Simulation summary

crystal	space group	functional	V/N [Å3/atom]	measured
K3RbAg2Bi2	Pm	BLYP	39.3	-
1T-TaSe2	No. 164	rVV10	22.8	TaSe2 (P63/mmc): volume = 21.67 Å³/atom (diffraction)
C49 HfGe2	-	r²SCAN+SOC	17.8	volume = 18.03 Å³/atom (diffraction)
Zn3InO4	I-42m	LDA	12.7	-
HfW2C2	No. 12	HISS	12.1	-
In3GaSb2As2	Cm	SevenNet-l3i5 (machine-learned potential)	31.4	-
ordered Ta0.5Nb1.5Ni	No. 38	GGA-PBEsol	15.1	-
TiRu5	No. 189	HSE	13.6	-